DFT results

a (11-20)-oriented rhombohedral GeHgSb2 surface (space group R3m) (4.5 Å film) was studied in r2SCAN (remark: doubtful: it includes the strain energy of another functional's geometry), where its surface energy equals 0.2 J/m².
Neutral interstitial H (H_i) in antifluorite Li2S (space group Fm-3m) (48-atom cell) was studied in r2SCAN, where its net spin moment of the cell equals 1 μB.
Within PBEsol, Al substituting for Si in SnGeSi2O8 (space group Immm) (25% Al) is found to have a lattice constant a of 5.799 Å, a lattice constant b of 6.208 Å, a lattice constant c of 6.317 Å, a mean distance from the doped site to its 6 nearest neighbours of 1.900 Å and a change in volume per atom of 1.811 %.
The (010) surface of Mg2ZnO3 (space group Immm) (8.5 Å film) was studied in PBEsol, where its electron affinity equals 2.5 eV.
Within revPBE, a (001) surface slab of CdO (about 7 Å thick, with Mn for the outermost Cd) is found to have a net moment of 1.7 μB per atom.
Within PBE, Zr5Al2C3 (space group R-3m) is found to have a density of states within about 0.4 eV of the Fermi level of 0.356 states/eV per atom.
a (100)-oriented monoclinic MoSi6W2 surface (space group C2/m) (17.6 Å film) was studied in PBE, where its work function equals 4.7 eV.
The neutral Al vacancy (VAl) (site 1 of 6) in monoclinic Al6N5P (space group Cm) (36-atom cell) was studied in HSE06@PBE, where its computed gap between filled and empty levels equals 1.362 eV, its net spin moment of the cell equals 1 μB and its largest spin moment on one atom equals 0.217 μB.
Within HSE06+D3(BJ)-ATM, neutral antisite C on the Si sublattice (CSi) in 2H-CSi (48-atom cell) is found to have a computed widest gap near the Fermi level of 3.280 eV and a computed gap between filled and empty levels of 3.280 eV. Measurements on undoped CSi (2H, P63mc) find a band gap of 3.3 eV.
A neutral Nb-on-Ti antisite (site 2 of 3) in Ti3NbB4 (space group Pm) (under -2.4% of biaxial strain in the (010) plane (on the ordered crystal's own axes), 32-atom cell) was studied in AM05, where its density of states within about 0.4 eV of the Fermi level equals 0.445 states/eV per atom.
A neutral O vacancy in anatase-type ZrO2 (space group I41/amd) (30-atom cell, O-rich) was studied in PBEsol (remark: doubtful: it includes the strain energy of another functional's geometry), where its defect formation energy equals 6.6 eV.
A neutral Ti-on-Mg antisite (4-fold site) in Mg4HfTiO8 (space group C2/m) (28-atom cell) was studied in r2SCAN+D3(BJ)-ATM, where its net spin moment of the cell equals 0.067 μB and its largest spin moment on one atom equals 0.586 μB.
a (100)-oriented orthorhombic Cs2FN surface (space group Imm2) (7.4 Å film) was studied in PBEsol, where its electron affinity equals 3.4 eV.
a (010)-oriented monoclinic Ge5STe4 surface (space group Cm) (4.1 Å film) was studied in LDA, where its computed band gap equals 0.6 eV.
a (001)-oriented monoclinic Co2Cu surface (space group P2/m) (12.1 Å film) was studied in r2SCAN+rVV10, where its density of states within about 0.2 eV of the Fermi level equals 0.643 states/eV per atom, its spin polarisation near the Fermi level equals -54.76 % and its largest spin moment on one atom equals 1.968 μB.
Within PBEsol, a neutral Ir vacancy in IrMoO5 (space group Amm2) (under +1.2% of biaxial strain in the (001) plane (on the ordered crystal's own axes), 28-atom cell) is found to have a density of states within about 0.4 eV of the Fermi level of 0.275 states/eV per atom.
Within r2SCAN+D3(BJ), monoclinic MoSSe (space group Cm) is found to have a mean electron mass of 0.66 electron masses.
Within PBE+D3(BJ), the neutral Se vacancy (VSe) (site 5 of 7) in trigonal Mo2Se7TeW2 (space group P3m1) (36-atom cell) is found to have a computed widest gap near the Fermi level of 0.692 eV and a computed gap between filled and empty levels of 0.692 eV.
Within PBEsol, a (110)-oriented tetragonal Ru2TaTi surface (space group P4/mmm) (8.7 Å film) is found to have a work function of 4.7 eV.
Au incorporated on the Cd sublattice (AuCd) in orthorhombic CdHgSTe (space group Pmm2) (under +2% of biaxial strain in the (001) plane ({001} on the underlying tetragonal axes), 12.5% Au) was studied in PBEsol (remark: doubtful: the moment doesn't fit the electron count, so bands are partly filled on this k-mesh), where its net spin moment of the cell equals 0.675 μB and its largest spin moment on one atom equals 0.087 μB.
tetragonal O4TaY (space group I-4m2) was studied in revPBE, where its energy of formation equals -3.1 eV per atom. When O4TaY (M' monoclinic, P2/c) is measured, the formation enthalpy is -2067 kJ/mol (powder, 298 K, oxide melt solution calorimetry with literature oxide enthalpies).
trigonal Ba2CaF6 (space group P-3m1) was studied in PBEsol, where its shear modulus (Hill average) equals 24.36 GPa, its Young's modulus (Hill average) equals 65.04 GPa, its elastic constant C11 equals 90.98 GPa, its elastic constant C12 equals 54.60 GPa and its elastic constant C13 equals 48.65 GPa.
Within PBE0@PBE, Sb incorporated on the As sublattice (SbAs) in triclinic As2F12KRb (space group P-1) (1 in 4) is found to have a computed widest gap near the Fermi level of 8.377 eV and a computed gap between filled and empty levels of 8.377 eV.
Within MACE-MPA-0 (machine-learned potential), the neutral Zr vacancy (VZr) in orthorhombic CHfNZr (space group Pmn21) (32-atom cell, from the pure elements) is found to have a defect formation energy of 5.6 eV.